Calculated properties

When the (112) surface of Pt5SiSb [P4/mmm] is calculated with DFT-r2SCAN, the workfunction is 5.19 eV.
We ran DFT-PBEsol on the (001) monoclinic Sc3Se2S2 surface [C2/m, monoclinic] and found that its workfunction is 4.43 eV.
We ran r²SCAN+rVV10 on rhombohedral HgAsP [R3m, rhombohedral] and found that its volume per atom is 24.8 Å³/atom.
When chalcopyrite BeSnP2 is calculated with r²SCAN+rVV10, the E_form is -0.30 eV atom⁻¹.
When Al2Se2S [Imm2] is calculated with DFT-r2SCAN, the bulk modulus B is 32 GPa.
We ran DFT-HSE06 on tetragonal ReGa3 [P4_2/mnm, tetragonal] and found that its calculated energy gap is 0.00 eV.
We ran DFT-HSE06 on HfO2 [Pca21] and found that its calculated energy gap is 6.08 eV. When HfO2 (monoclinic, P21/c) is measured, the band gap is 5.8 eV.
We ran DFT-r2SCAN on the (10-2) monoclinic Ca2PtSi surface [P2_1/m, monoclinic] and found that its workfunction is 2.92 eV.
We ran r²SCAN+rVV10 on the (101) tetragonal Ti6ON2 surface [P4_2/mnm, tetragonal] and found that its surface formation energy is 2.79 J/m^2.
When rhombohedral Ti4Rh3 [R-3, rhombohedral] is calculated with DFT-r2SCAN, the volume per atom is 14.8 Å³/atom.
We ran DFT-r2SCAN on the (0001) hexagonal RbSr(CO3)F surface [P-6m2, hexagonal] and found that its surface formation energy is 0.38 J/m^2.
We ran DFT-r2SCAN on orthorhombic Sr7Pb3N2 [Cmmm, orthorhombic] and found that its bulk modulus B is 39 GPa.
We ran r²SCAN for the defects, against the other code's G0W0 band edges on monoclinic Sc2O2(SeO3) [P2_1/c, monoclinic] and found that its p-type doping limit above the G0W0 VBM is 1.95 eV and its n-type Fermi-level limit below the G₀W₀ conduction band edge is 2.42 eV.
When the (211) surface of YAg2In [Fm-3m] is calculated with DFT-r2SCAN, the workfunction is 3.73 eV.
We ran DFT-r2SCAN on triclinic La3Mo4O16F [P-1, triclinic] and found that its E_form is -2.83 eV atom⁻¹.
When the (210) rock-salt PbTe surface [Fm-3m, cubic] is calculated with DFT-r2SCAN, the surface formation energy is 0.29 J/m^2.
When tetragonal Ti4TaN4 [I4/m, tetragonal] is calculated with r²SCAN+rVV10, the magnetic moment per atom is 0.00 μB per atom.
We ran DFT-HSE06 on orthorhombic ThTaN3 [Pnma, orthorhombic] and found that its calculated energy gap is 1.53 eV.
We ran HSE06+D3 on Mo7TeF48 [Immm] and found that its E_form is -2.40 eV atom⁻¹.
When rhombohedral Fe7PdSe16 [R-3, rhombohedral] is calculated with DFT-r2SCAN, the bulk modulus B is 108 GPa.
When monoclinic Mn15SnO4F24 [Cm, monoclinic] is calculated with r²SCAN+U, the E_form is -2.71 eV atom⁻¹.
We ran DFT-HSE06 on trigonal MnSb2O6 [P321, trigonal] and found that its maximum local moment m_max is 4.24 μ_B, its net magnetization is 0.00 T and its FM stabilisation energy against the most favourable competing order is -4 meV per magnetic atom. When it is measured, the ordered moment is 4.12 μB (for Mn, 6 K, neutron powder diffraction) and the saturation moment per atom is 0.5444 μB (trigonal chiral layered, powder, in a saturating field, 2.4 K, pulsed-field magnetisation).
When KCd2Zn2P3 [R-3m] is calculated with DFT-r2SCAN, the volume per atom is 22.4 Å³/atom.
When the (20-21) trigonal La2Al7 surface [P-3m1, trigonal] is calculated with DFT-r2SCAN, the surface formation energy is 0.91 J/m^2.
We ran DFT-HSE06 on triclinic Cs2GeO2Se [P-1, triclinic] and found that its calculated energy gap is 3.79 eV.
When the (11-21) hexagonal Ba5Sb3 surface [P6_3/mcm, hexagonal] is calculated with DFT-r2SCAN, the surface formation energy is 0.51 J/m^2.
When orthorhombic Rb4SnO3 [Pbca, orthorhombic] is calculated with r²SCAN+rVV10, the bulk modulus B is 27 GPa.
When Zr2Ti2GaC3 [P63/mmc] is calculated with DFT-r2SCAN, the volume per atom is 13.6 Å³/atom.
We ran r²SCAN+rVV10 on the (10-1) surface of LaBi3Te6 [P21/m] and found that its surface formation energy is 0.31 J/m^2.
When hexagonal CaGa5 [P6/mmm, hexagonal] is calculated with DFT (LDA), the magnetic moment per atom is 0.00 μB per atom.
When orthorhombic Na6HgBi5 [Cmmm, orthorhombic] is calculated with r²SCAN+rVV10, the shear modulus of elasticity is 15 GPa and the elastic modulus (E) is 38 GPa.
When triclinic Ta48Ge16N [P1, triclinic] (spin-unpolarized) is calculated with DFT-r2SCAN, the calculated energy gap is 0.00 eV.